Simulation summary

r²SCANh run on Heusler Co2MnSi (Fm-3m) finished: spin contribution to the Co magnetic moment = 1.09 μB, spin contribution to the Mn magnetic moment = 3.24 μB [lab value: ordered moment = 0.75 μB (Heusler, for Co), ordered moment = 3.57 μB (Heusler, for Mn)]
DFT (PBE) run on Br6TeTl2 (P4/mnc) finished: formation energy per atom = -0.6 eV atom⁻¹
vdW-DF3-opt2 run on 1T-CrTe2 (P-3m1) finished: spin contribution to the Cr magnetic moment = 2.65 μB
r²SCAN with independent particles and HSE06's gap, where absorption reaches 1 per μm run on antifluorite magnesium plumbide, on the r2SCAN structure (remark: by direct transitions alone, 0.63 eV above the indirect gap) finished: calculated opt. band gap = 0.86 eV
BLYP run on lead germanate (P3) finished: calculated VBM–CBM gap = 2.6 eV [lab value: band gap = 3.2 eV (single crystal, approximate)]
r²SCANh run on Ruddlesden-Popper strontium orthotitanate finished: calculated minimum vertical gap between the valence and conduction bands = 3.46 eV
SCAN run on Mn5Si3-type Si3Zr5 finished: atomic volume = 19 Å3/atom [lab value: volume = 18.71 Å³/atom (diffraction)]
r2SCAN meta-GGA run on Pd2In3 (P-3m1) finished: cell parameter a = 4.550 Å, lattice parameter c = 5.574 Å [lab value: a = 4.52, c = 5.49 Å (D5_13)]
optB88-vdW run on RuO2 (Pa-3) finished: bulk modulus = 287 GPa [lab value: bulk modulus = 399 GPa (cubic Pa-3)]
revPBE run on o-B3Ni4 finished: atomic volume = 9 Å3/atom [lab value: volume = 8.36 Å³/atom (diffraction)]
LAK run on Fe2TiO4 (Imma) finished: cell parameter a = 6.022 Å, cell parameter along the b axis = 5.955 Å, lattice parameter c = 8.741 Å
r2SCAN meta-GGA run on cubic Laves phase lanthanum dialuminide finished: atomic volume = 22 Å3/atom
r²SCANh run on rock-salt CaSe (Fm-3m), on the r2SCAN+rVV10 structure finished: calculated VBM–CBM gap = 3.1 eV [lab value: band gap = 3.85 eV]
AM05 run on alpha-uranium disilicide finished: atomic volume = 17 Å3/atom [lab value: volume = 18.14 Å³/atom (diffraction)]
optB88-vdW run on Cl2Cu3H6MgO6 (P-3m1) finished: magnetic moment per atom = 0.2 Bohr magnetons per atom
DFT (PBE) run on thallium(I) oxide (R-3m) finished: cell parameter a = 3.622 Å, lattice parameter c = 39.969 Å [lab value: a = 3.516, c = 37.84 Å (diffraction)]
B3LYP, Reuss's bound, as under hydrostatic pressure run on copper(II) metaarsenite (P42/mbc) finished: bulk modulus = 8 GPa
DFT (PBE) run on La2ZrS5 (Pnma) finished: atomic volume = 22 Å3/atom [lab value: volume = 21.71 Å³/atom (100 K, diffraction)]
optB86b-vdW run on C15 Al2Gd finished: elastic tensor component C33 = 166 GPa, elastic tensor component C44 = 58.8 GPa, elastic tensor component C66 = 58.8 GPa [lab value: C44 = 64.61 GPa (4 K, measured elastic constants)]
B3LYP run on Mo2N (I41/amd) finished: cell parameter a = 4.270 Å, lattice parameter c = 8.004 Å [lab value: a = 4.21, c = 8.06 Å (tetragonal)]
MS2 run on YbAgGe (P-62m) finished: formation energy per atom = -0.6 eV atom⁻¹
HSE06+D3 run on KY(TeO3)2 (Pnma) finished: calculated minimum vertical gap between the valence and conduction bands = 4.08 eV
revPBE run on niobium triselenide (P21/m) (remark: it relaxed far from the starting structure) finished: magnetic moment per atom = 0.0 Bohr magnetons per atom
optB88-vdW run on Ni3Sn4 (C2/m) finished: aggregate shear modulus = 45.0 GPa, E_iso = 117 GPa, ν_iso = 0.299, elastic tensor component C11 = 170 GPa, elastic tensor component C12 = 64.9 GPa, elastic tensor component C13 = 59.1 GPa [lab value: shear modulus = 45 GPa, Young's modulus = 133.3 GPa (293 K, static compression test), Poisson's ratio = 0.33 (298 K)]
HSE06 hybrid DFT run on Na2In2SiS6 (Cc) finished: calculated VBM–CBM gap = 3.5 eV [lab value: band gap = 3.27 eV (monoclinic)]
DFT (PBE) run on 6H-perovskite Ba3MgO9Sb2 finished: formation energy per atom = -2.3 eV atom⁻¹
HSE06+D3 run on MgAl2O4 spinel (Fd-3m) finished: formation energy per atom = -3.2 eV atom⁻¹ [lab value: formation enthalpy = -2300.3 kJ/mol (spinel, 298 K, internally consistent dataset, optimised value)]
r2SCAN meta-GGA run on BaO9Si3Ti (P-6c2) finished: bulk modulus = 120 GPa [lab value: bulk modulus = 117.9 GPa (benitoite, low-pressure hexagonal, single crystal, single-crystal X-ray diffraction compression)]
r²SCAN+rVV10 run on monoclinic gallium telluride (remark: the highest of several in any direction) finished: zone-center LO phonon frequency = 277 1/cm
RPBE run on cesium tin(IV) iodide double perovskite finished: atomic volume = 57 Å3/atom [lab value: volume = 43.67 Å³/atom (293 K, diffraction)]
B3LYP run on UAs2 (P4/nmm) finished: formation energy per atom = -1.1 eV atom⁻¹ [lab value: formation enthalpy = -252 kJ/mol (298 K)]
r²SCAN+D3 run on perovskite sodium magnesium fluoride (Pnma) finished: aggregate shear modulus = 48.0 GPa, E_iso = 120 GPa, ν_iso = 0.252, elastic tensor component C11 = 155 GPa, elastic tensor component C12 = 45.7 GPa, elastic tensor component C13 = 58.4 GPa [lab value: shear modulus = 46.7 GPa (perovskite, 298 K, Voigt-Reuss-Hill average)]